SiBiTe₃ in #162 | HSE06+D3 | calculated band gap: 1.31 eV [measured: SiBiTe3 (R-3): band gap = 0.25 eV (infrared absorption edge)]
MgPtAgGa in F-43m, (110) surface, 4.5 Å film | r2SCAN+SOC | work function: 3.73 eV